Q: What does DFT-r2SCAN give for tetragonal Sn$_{13}$C (space group I$\bar{4}$m2, No. 119) (at 2 GPa)?
A: The change in volume is -3.801 %.

Q: What does DFT-r2SCAN give for tetragonal TaYN$_{2}$O (space group P4mm, No. 99)?
A: The volume is 13.6 Å³/atom.

Q: What does DFT-HSE06 give for MnTiF6 (space group R-3)?
A: The formation energy is -3.39 eV/atom.

Q: What does AM05 give for tetragonal Sn$_{3}$Hg$_{5}$ (space group P4/mmm, No. 123) (remark: doubtful: it includes the strain energy of another functional's geometry)?
A: The formation energy is 0.03 eV/atom.

Q: What does DFT-r2SCAN give for L12 Ni3Sn (space group Pm-3m) (+2.4% uniaxial strain along [001])?
A: The mean Fermi velocity is 1.550 10⁵ m/s, the energy relative to the unstrained cell is 3.594 meV/atom and the uniaxial stress, positive in tension is 4.115 GPa.

Q: What does DFT-HSE06 give for tetragonal InAuAg$_{2}$ (space group P4/mmm, No. 123) (on the lattice of Ni2AuIn)?
A: The density of states within about 0.2 eV of the Fermi level is 0.200 states/eV per atom and the mean Fermi velocity is 15.80 10⁵ m/s.

Q: What does DFT-r2SCAN give for orthorhombic Al$_{2}$Cu$_{2}$PtIrHf$_{2}$ (space group Fmm2, No. 42)?
A: The formation energy is -0.69 eV/atom.

Task: estimate the PET-MAD-S 1.6 (machine-learned potential) result for monoclinic Y$_{6}$N$_{5}$F (space group C2/m, No. 12) (remark: without LO-TO splitting).
Answer: highest zone-center phonon frequency 527 cm-1

Task: estimate the DFT-r2SCAN result for CsYHgSe3 (space group Cmcm) (+1.5% uniaxial strain along [010]).
Answer: mean electron effective mass 0.27 m_e

Measurements on unstrained YSe (Fm-3m) find a volume of 23.19 Å³/atom (diffraction).
Task: estimate the DFT (LDA) result for rock-salt yttrium monoselenide (-0.8% uniaxial strain along [001]).
Answer: volume 22.4 Å³/atom

Task: estimate the r²SCAN+D3(BJ)-ATM result for monoclinic C$_{22}$H$_{18}$N$_{4}$O$_{6}$S$_{2}$ (space group P2$_{1}$/c, No. 14) (+1.5% uniaxial strain along [100], other dimensions held) (remark: doubtful).
Answer: mean electron effective mass 5.02 m_e

In experiments on ZnTe (sphalerite, F-43m) at ambient pressure, the band gap is 2.25 eV (at Γ).
Task: estimate the TASK result for ZnTe (space group P6422) (at 8 GPa).
Answer: computed band gap 1.58 eV